Calculations on LaInOSe₂ in No. 129 with PBEsol yield a lowest zone-centre optic mode frequency (negative when imaginary) of -27.42 1/cm.
Calculations on SrSnO₃ (strontium tin oxide) in No. 148 with PET-OMAD-S (machine-learned potential) yield a lowest zone-centre optic mode frequency (negative when imaginary) of 126.6 1/cm, an average lattice thermal conductivity at room temperature of 7.009 W/(m·K), a phonon thermal conductivity perpendicular to the c-axis at room temperature of 7.560 W/(m·K), a lattice contribution to the c-axis thermal conductivity at room temperature of 5.906 W/(m·K) and a κl,avg (300 K, no isotope scattering) of 7.063 W/(m·K). When SrSnO3 (Pnma) is measured, the thermal conductivity is 4.5 W/(m K) (polycrystal, 295 K).